First-principles data

Compound & Symmetry & System & expt. & Method & Remark & Result \\
\hline
TaO2(NO3) & P-1 & - & - & r²SCAN+rVV10 & - & volume 11.9 Å³ per atom \\
Pd$_4$H$_3$ & Pm-3m & - & - & DFT-r2SCAN & - & shear modulus 46 GPa; Young's modulus 127 GPa \\
NaZnP & P63/mmc & - & - & DFT-r2SCAN & - & bulk modulus 46 GPa \\
MoCrRh5Pt & Amm2 & - & - & r²SCAN+Gutzwiller & - & mass enhancement by the Gutzwiller approximation 1.10; root-mean-square local moment along one axis by the Gutzwiller approximation, on the most magnetic site 1.91 μB \\
MnSnVO6 & P2/c & - & - & HSE06+D3 & - & calculated band gap 1.61 eV \\
BaCo2SnN2 & P-1 & - & - & DFT-r2SCAN & - & density 6.01 g/cm³; energy above competing phases 81 meV/atom; states at Fermi level 0.55 per eV per atom \\
SrTiO$_2$ & R-3m & - & - & r²SCAN+U & - & magnetic moment 0.00 μB per atom \\
Ni$_5$GeO$_4$(BO$_3$)$_2$ & C2/c & - & - & r²SCAN+U & - & spin polarisation of a current along its best direction 0.00 %; largest altermagnetic splitting 0.00 eV; mean altermagnetic splitting 0.000 eV; lead of the best altermagnetic order over the best other -2.3 meV per magnetic atom \\
V2Au3P3 & P-6m2 & - & - & r²SCAN+rVV10 & - & magnetic moment 0.00 μB per atom \\
rutile VO2 & P42/mnm & - & volume 9.77 Å³/atom (diffraction) & r²SCAN+U & - & volume 9.8 Å³ per atom \\
NiRh$_2$Pd$_2$CdZn$_4$ & P4/mmm & - & - & DFT-r2SCAN & - & density 10.25 g/cm³; energy above competing phases 13 meV/atom; cohesive energy 3.52 eV/atom; states at Fermi level 0.28 per eV per atom \\
LiMgCrVO$_4$ & P2/m & - & - & r²SCAN+U & - & magnetic moment 0.00 μB per atom \\
CoF3 & I41/a & - & - & r²SCAN+U & - & bulk modulus 50 GPa \\
SrBi$_3$ & Pm-3m & - & - & DFT-r2SCAN & - & density 9.20 g/cm³; cohesive energy 2.64 eV/atom; states at Fermi level 0.44 per eV per atom \\
Ta$_2$MnCo$_3$(10-10) surface & P6$_3$/mmc & - & - & r²SCAN+rVV10 & - & surface energy 3.36 J/m² \\
Cu2FeGaTe4 & I-42m & - & - & DFT-HSE06 & - & calculated band gap 0.00 eV \\
BiIn$_2$Se$_5$ & C2/m & no spin & - & r²SCAN+rVV10 & - & calculated least direct gap 0.94 eV \\
CaTiP2O6 & P2_1 & - & - & r²SCAN+U & the magnetic order is undecided & largest atomic moment 0.70 μB; magnetisation 0.04 T; lead of parallel spins over the best other order -3 meV per magnetic atom \\
Ti$_2$OSe$_2$ & P6$_3$/m & - & - & r²SCAN+rVV10 & the magnetic order is undecided & largest atomic moment 0.39 μB; magnetisation 0.00 T; size of the spin polarisation at Fermi level 0.00 %; lead of parallel spins over the best other order -4 meV per magnetic atom \\
Cs$_5$KAsI$_3$ & P1 & no spin & - & DFT-r2SCAN & - & calculated least direct gap 0.52 eV \\
Y$_2$Mn$_2$O$_5$ & Pbam & - & - & r²SCAN+U & - & volume 12.6 Å³ per atom \\
AlVO$_2$(BO$_3$) & Cc & - & - & r²SCAN+U & - & formation energy -2.79 eV per atom \\
TaCo$_3$ & P6$_3$/mmc & - & - & DFT-r2SCAN & - & mean linear thermal expansion at 300 K in the full quasi-harmonic approximation by r2SCAN 10.4 10⁻⁶/K; share of the positive part of the expansion at 300 K that modes with a negative Grüneisen parameter cancel, by r2SCAN 0.00 % \\
La$_3$O$_5$ & P6$_3$/mcm & - & - & DFT-r2SCAN & - & largest atomic moment 0.42 μB; magnetisation 0.00 T; lead of parallel spins over the best other order -18 meV per magnetic atom \\
Co3O2(TeO3) & P-1 & - & - & r²SCAN+U+rVV10 & - & formation energy -1.17 eV per atom \\
In$_3$NbS$_6$ & Cm & - & - & r²SCAN+rVV10 & - & volume 22.2 Å³ per atom \\
BiSc$_2$AlTe$_5$ & P3m1 & - & - & r²SCAN+rVV10 & - & density 5.67 g/cm³; energy above competing phases 37 meV/atom; cohesive energy 3.97 eV/atom; states at Fermi level 0.09 per eV per atom \\
Ba$_2$MnAlN$_3$ & P2$_1$ & - & - & DFT-r2SCAN & - & calculated band gap 0.49 eV \\
rock-salt CaTe & Fm-3m & - & - & DFT-r2SCAN & - & magnetic moment 0.00 μB per atom \\
Nb$_7$C$_2$ & I4/mmm & - & - & DFT-r2SCAN & - & density 8.15 g/cm³; energy above competing phases 99 meV/atom; cohesive energy 6.99 eV/atom; states at Fermi level 0.65 per eV per atom \\
NbReCo & Imma & - & - & DFT-r2SCAN & - & spin polarisation of a current along its best direction 12 %; largest altermagnetic splitting 0.74 eV; mean altermagnetic splitting 0.172 eV; lead of the best altermagnetic order over the best other 51.9 meV per magnetic atom \\
β-SeO2 & Pmc21 & - & - & AFQMC on cohesion (against r²SCAN+rVV10) & - & correction by AFQMC to the cohesive energy -0.14 eV per atom \\